Q: What does HSEsol+SOC give for Al<sub>2</sub>TlZr [P4/mmm, tetragonal]?
A: The computed band gap is 0.00 eV.

Q: What does r2SCAN-L give for Sc3CoIn [P63/mmc] (-2.4% uniaxial strain along [1-100])?
A: The computed band gap is 0.00 eV.

Task: estimate the HSE06 result for La<sub>3</sub>MgN [Pmmm, orthorhombic] (-1% biaxial strain parallel to (010)).
Answer: computed band gap 0.00 eV

Q: What does HSE06 give for CrF<sub>6</sub>Mg [R-3, rhombohedral] (remark: doubtful)?
A: The computed band gap is 3.04 eV.

Task: estimate the PBEsol result for ordered ZnPbAs<sub>1.5</sub>P<sub>0.5</sub> [C2, monoclinic].
Answer: computed band gap 0.00 eV

Task: estimate the r2SCAN result for As<sub>2</sub>BaCu<sub>4</sub> [R-3m, rhombohedral] (-1.6% biaxial strain parallel to (0001)).
Answer: computed band gap 0.00 eV

Task: estimate the evGW0@r2SCAN result for BaBiNaO<sub>6</sub>Ti [F-43m, cubic] (-1% biaxial strain parallel to (001)).
Answer: computed band gap 2.93 eV

Q: What does M06-2X give for Br<sub>3</sub>I<sub>3</sub>K<sub>2</sub>S [Fmm2, orthorhombic]?
A: The computed band gap is 3.47 eV.

Task: estimate the HSE06 result for Cd<sub>2</sub>MgS<sub>6</sub>Zn<sub>3</sub> [P3m1, trigonal] (+2% biaxial strain in (11-20), no Poisson relaxation).
Answer: computed band gap 2.41 eV

Task: estimate the rMGGAC result for FNiO<sub>3</sub>Sr<sub>2</sub> [P4/nmm, tetragonal].
Answer: computed band gap 0.00 eV

Q: What does PBEsol give for Ba6SnO8 [Fm-3m]?
A: The computed band gap is 1.51 eV.

Task: estimate the HSE06 result for Ca<sub>2</sub>N<sub>3</sub>Nb [C2/c, monoclinic] (-3% biaxial strain parallel to (010)).
Answer: computed band gap 3.12 eV

Q: What does TASK give for PtS<sub>6</sub>Se<sub>2</sub>Zr<sub>3</sub> [R-3m, rhombohedral] (under uniaxial strain of -0.8% in the [0001] direction)?
A: The computed band gap is 0.72 eV.

Task: estimate the r2SCAN result for NiAgAl3 [Cm].
Answer: computed band gap 0.00 eV

Q: What does TPSSh give for Cs4AuH3 [Fmmm] (Fmm2 order)?
A: The computed band gap is 2.65 eV.

Task: estimate the TPSSh result for C<sub>22</sub>H<sub>17</sub>N [C2, monoclinic] (pressure: 2 GPa).
Answer: computed band gap 3.45 eV

Task: estimate the HSE06 result for Co<sub>6</sub>Si<sub>4</sub>Zr [P-6m2, hexagonal].
Answer: computed band gap 0.00 eV

Q: What does HSE06+D3(BJ) give for Hf2Zr2Se7Te [Cm] (+2% uniaxial strain along [001])?
A: The computed band gap is 0.37 eV.

Q: What does HSE06+D3 give for C<sub>7</sub>H<sub>6</sub>P<sub>2</sub> [P2<sub>1</sub>, monoclinic]?
A: The computed band gap is 3.06 eV.

Task: estimate the r2SCAN result for Al<sub>3</sub>Cu<sub>2</sub>Pd [P4/mmm, tetragonal] (-0.8% biaxial strain parallel to (001)).
Answer: computed band gap 0.00 eV

Task: estimate the HISS result for RhCoNi2Ag2 [Cm].
Answer: computed band gap 0.00 eV

Task: estimate the PBEsol+DMFT result for Co<sub>2</sub>GeMn [Fm-3m, cubic] (+2% biaxial strain parallel to (111)).
Answer: computed band gap 0.00 eV
In the lab, unstrained Co2GeMn (L21 Heusler, Fm-3m) shows a band gap of 0 eV (metallic, no gap).

Q: What does DD-r2SCANH give for C6H12N2O8 [P-1]?
A: The computed band gap is 7.93 eV.

Q: What does B3PW91 give for CaCoH<sub>6</sub>Na [F-43m, cubic]?
A: The computed band gap is 4.58 eV.

Q: What does HSE06+D3 give for C<sub>5</sub>FeO<sub>5</sub> [C2/c, monoclinic] (pressure: 1.5 GPa)?
A: The computed band gap is 4.79 eV.

Task: estimate the HSE06 result for Cd<sub>5</sub>HgS<sub>5</sub>Te [P3m1, trigonal].
Answer: computed band gap 0.53 eV

Q: What does BEEF-vdW give for Co<sub>4</sub>Ga<sub>3</sub>Zn [P4/mmm, tetragonal]?
A: The computed band gap is 0.00 eV.

Q: What does HSE06 give for La2GaAl4Si [Amm2]?
A: The computed band gap is 0.00 eV.

Task: estimate the LDA result for O<sub>3</sub>Ti [Cmcm, orthorhombic].
Answer: computed band gap 2.19 eV

Task: estimate the HISS result for AlAsSSe3 [P1] (+1.6% uniaxial strain along [010]).
Answer: computed band gap 2.45 eV

Q: What does TPSSh give for Bi<sub>2</sub>CaO<sub>6</sub>Ti [R3, rhombohedral]?
A: The computed band gap is 3.89 eV.

Q: What does PBEsol give for ordered In<sub>0.8</sub>Al<sub>0.2</sub>P<sub>0.8</sub>As<sub>0.2</sub> [I-4m2, tetragonal]?
A: The computed band gap is 0.70 eV.